DFT results

tetradymite-type Sb2SeTe2, +2% biaxial strain in the (0001) plane
functional: MACE-MPA-0+D3(BJ) (machine-learned potential)
volume: 30.1 Å³/atom
experiment: unstrained Sb2SeTe2 (R-3m): volume = 30.32 Å³/atom (302 K, diffraction)

In3GaN4 in Pm
functional: r²SCAN
remark: without LO-TO splitting
highest zone-center phonon frequency: 624 cm-1

Ba2NbSnO6 in P4/mmm, -0.8% biaxial strain in the (110) plane
functional: GGA-PBE
energy relative to the unstrained cell: 1.569 meV/atom
mean in-plane stress, positive in tension: -1.778 GPa

AgNiP in Pnma
functional: DFT-LDA
formation energy: -0.18 eV/atom

WSSe in P-3m1, P-3m1 order with 15% unlike pairs
functional: optB88-vdW
remark: doubtful: it includes the strain energy of another functional's geometry
energy relative to the P3m1 order: 2.467 meV/atom

Ag2SnBr6 in Fm-3m
functional: r²SCAN
remark: doubtful
hole mass (harmonic mean over directions): 1.061 m_e

BaZrTe6 in Amm2, +3% biaxial strain in the (001) plane
functional: PBE+D3(BJ)
longest distance from Zr to its first shell of neighbours: 3.270 Å
strain normal to the (001) plane: -1.619 %

TaV3Si3Ge in Pmm2
functional: GGA-PBEsol
density: 7.400 g/cm³
mean distance to the nearest neighbour: 2.481 Å
lattice constant a: 3.326 Å
lattice constant b: 4.394 Å
lattice constant c: 7.534 Å
mean distance from the V site to its 12 nearest neighbours: 2.711 Å

MgGa3 in Pm-3m
functional: GGA-PBEsol
remark: without LO-TO splitting
highest zone-center phonon frequency: 228 cm-1

NbW2Mo in P2/m, +1% biaxial strain in the (001) plane
functional: GGA-PBEsol
volume: 16.1 Å³/atom

NiRhCo2 in P3m1
functional: vdW-DF-cx
net magnetic moment: 1.14 μB/atom

In4C2Ge in R3m
functional: rev-vdW-DF2
volume: 20.7 Å³/atom

PbSrNb2O6 in P4/mmm, +2.4% biaxial strain in the (001) plane, other dimensions held
functional: PET-OMAD-S (machine-learned potential)
energy relative to the unstrained cell: 19.54 meV/atom
mean in-plane stress, positive in tension: 9.476 GPa

RuPtIr4Si6 in I-42m, on the lattice of RuPtNi4Si6
functional: r²SCAN
density of states within about 0.4 eV of the Fermi level: 0.449 states/eV per atom

HfTiTaN3 in P3m1
functional: DFT-LDA
lattice constant a: 3.064 Å
lattice constant c: 7.511 Å
density: 12.21 g/cm³
mean distance to the nearest neighbour: 2.152 Å

GeTi2VO8 in Cmm2
functional: GGA-PBE
volume: 10.3 Å³/atom

HfSi2O6 in C2, on the lattice of TiSi2O6
functional: HSE03
calculated band gap: 6.61 eV

ordered SnGePI0.5Br0.5, 2D form, +0.75% biaxial strain in its plane
functional: GGA-PBE
remark: doubtful: the k-points may have missed a band edge, or a crossing of bands
electron affinity: 4.22 eV

GeSb2Se2Te2, 2D form, +1.5% biaxial strain in its plane
functional: GGA-PBEsol
mean electron effective mass: 0.11 m_e

PbTiN2 in R-3m
functional: MACE-MPA-0 (machine-learned potential)
lowest optical phonon at the zone centre (negative if imaginary): -215.6 cm⁻¹

LiRhIn2 in Fm-3m
functional: GGA-PBEsol
lattice constant a: 6.426 Å
density: 8.497 g/cm³
mean distance to the nearest neighbour: 2.783 Å

GeSi2 in Imm2
functional: GGA-PBEsol
longest distance from Si to its first shell of neighbours: 2.408 Å

ordered Sn0.5Ge0.5O2 in Cmmm, -0.75% uniaxial strain along [010]
functional: rigid-ion Morse (force field)
energy relative to the unstrained cell: 0.886 meV/atom
uniaxial stress, positive in tension: -3.592 GPa

Li3Al2 in R-3m, +2% biaxial strain in the (0001) plane
functional: GGA-PBEsol
lattice constant a: 4.530 Å
lattice constant c: 14.09 Å
density: 1.488 g/cm³
mean distance to the nearest neighbour: 2.755 Å
shortest distance from Li to its first shell of neighbours: 2.740 Å
longest distance from Li to its first shell of neighbours: 3.266 Å
experiment: unstrained Li3Al2 (R-3m): a = 4.508, c = 14.259 Å

NbWSSe3 in P3m1
functional: GFN1-xTB (tight binding)
lowest optical phonon at the zone centre (negative if imaginary): 13.37 cm⁻¹

Mn2OTe in P3m1
functional: MACE-MPA-0 (machine-learned potential)
remark: doubtful: it relaxed to a cell whose proportions differ from the given one's by over 8%
lowest optical phonon at the zone centre (negative if imaginary): 54.59 cm⁻¹

rock salt TiN
functional: GGA-PBEsol
remark: without LO-TO splitting
highest zone-center phonon frequency: 536 cm-1

Mo3IrCuAl3 in P3m1, -2% biaxial strain in the (0001) plane
functional: GGA-PBEsol
density of states within about 0.2 eV of the Fermi level: 0.570 states/eV per atom
energy relative to the unstrained cell: 13.97 meV/atom
mean in-plane stress, positive in tension: -7.373 GPa

AuCuSn8 in C222, +1% biaxial strain in the (001) plane
functional: GGA-PBE
density of states within about 0.2 eV of the Fermi level: 0.459 states/eV per atom
energy relative to the unstrained cell: 1.169 meV/atom

SnSi6C in Cm
functional: r2SCAN+rVV10
calculated band gap: 0.00 eV

CsCl-type LuAu, -1% biaxial strain in the (111) plane
functional: DFT-LDA
density of states within about 0.2 eV of the Fermi level: 0.486 states/eV per atom
mean Fermi velocity: 7.095 10⁵ m/s

ordered Cd0.5Hg0.5Cl0.75I1.25 in Pmm2
functional: rSCAN
mean electron effective mass: 0.30 m_e